Computed values

hexagonal calcium monoaluminate, site: Ca1; r²SCAN+U ΔSCF, scaled to measurement; estimated lowest 4f→5d absorption energy of Ce³⁺ 4.16 eV
CrPt4Ga2 in P2/m; DFT (r2SCAN); calculated VBM–CBM gap 0.0 eV
Co2BeAl in Fm-3m, (311) surface, no spin; DFT (PBEsol); work function Φ 4.4 eV
Li2Al2W3TeO16 in P2; DFT (r2SCAN); bulk modulus K 152 GPa
Ga(OH)2F in C2; DFT (r2SCAN); conduction-band density of states effective mass 0.42 mₑ; hole DOS mass 11.15 mₑ; minimum CB to CB+1 separation ΔE_min around the CBM 4.65 eV; lightest principal electron mass 0.39 mₑ; electron effective mass in the heaviest direction 0.44 mₑ; magnitude of the exchange splitting of the conduction band edge 0.00 eV
Cs2BaSrI6 in P21/c; an estimate of Ce³⁺'s light (PBEsol ΔSCF and a learned potential's force constants); estimated Ce³⁺ Stokes shift 0.20 eV; predicted full width at half maximum of each of the two Ce³⁺ emission sub-bands at 300 K 169 meV
Ac3GeS2(001) surface in Pmma; DFT (r2SCAN); work function Φ 1.8 eV
Al2TeS4 in I4/m; hybrid DFT (HSE06); calculated VBM–CBM gap 2.6 eV
BaCuGa in I4_1md; DFT (r2SCAN); formation energy -0.2 eV/atom
Mn9Pt2B8 in I-4m2; DFT (r2SCAN); volume 10 A^3/atom
CaGaSiN3 in Cc; evGW0; calculated VBM–CBM gap 5.5 eV
CaYZn17 in R3m; DFT (r2SCAN); magnetization M 0.0 μ_B/atom
Ti3P-type Ta3Si; DFT (PBEsol); crystal density 14.34 g/cm³; E_compound − E_competing phases -15 meV/atom; DOS at EF 0.57 per eV per atom; vs observed: density 14.11 g/cm³ (PTi3 type)
CuZn2ScO4 in P-3m1; DFT (r2SCAN); magnetization M 0.0 μ_B/atom
Li3BiMg2O6 in C2/m, (11-1) surface; r²SCAN+rVV10; γ_surf 1.3 J/m²
BaGeN2 in C2/c; hybrid DFT (HSE06); calculated VBM–CBM gap 2.7 eV
Cs3Zr7BCl20 in R-3c; hybrid DFT (HSE06); calculated VBM–CBM gap 1.9 eV
La11AgAl6B60 in Pmm2; DFT (r2SCAN); formation energy -0.6 eV/atom
B3 zinc monoxide; r²SCAN+rVV10; formation energy -1.7 eV/atom; vs observed: ZnO (zincite, P63mc): formation enthalpy -348 kJ/mol (298 K)
CsTa9Mo6N18 in P-62m; r²SCAN+rVV10; modulus of rigidity 74 GPa; Young's modulus 193 GPa
sodium metabismuthate in C2/m, treated as non-magnetic; r²SCAN+rVV10; crystal density 6.32 g/cm³; crystal binding energy relative to isolated atoms 3.71 eV/atom; vs observed: NaBiO3 (R-3): density 6.5 g/cm³ (given as relative density)
Pt3In2P2(0001) surface in R-3m; r²SCAN+rVV10; work function Φ 4.9 eV
Ru3Ga2Sb5 in I-43m; hybrid DFT (HSE06); calculated VBM–CBM gap 0.4 eV
Cs5Ti4O6F9 in P63/mmc, no spin; hybrid DFT (HSE06); calculated minimum direct band gap 4.45 eV; crystal density 4.83 g/cm³
KVO2(OH)2 in Fdd2; DFT (r2SCAN); volume 13 A^3/atom
Pr4Ni25 in R-3m; DFT (r2SCAN); volume 13 A^3/atom
Sr4Bi2Se in I-42d; r²SCAN+rVV10; volume 35 A^3/atom
YHF2 in P21/m; hybrid DFT (HSE06); calculated minimum direct band gap 5.54 eV; crystal density 4.62 g/cm³
PbIr2S4 in Fd-3m; DFT (r2SCAN); crystal density 8.06 g/cm³; E_compound − E_competing phases 138 meV/atom; crystal binding energy relative to isolated atoms 4.55 eV/atom
Cd8Zn24OTe31 in R3m; DFT (r2SCAN); magnetization M 0.0 μ_B/atom
HgSnAs2 in P-4m2; r²SCAN+rVV10; calculated VBM–CBM gap 0.0 eV
rocksalt stannous telluride in Fm-3m; hybrid DFT (HSE06); calculated minimum direct band gap 0.17 eV; calculated E_gap with SO coupling 0.07 eV; vs observed: band gap 0.18 eV (rock salt), band gap 0.2 eV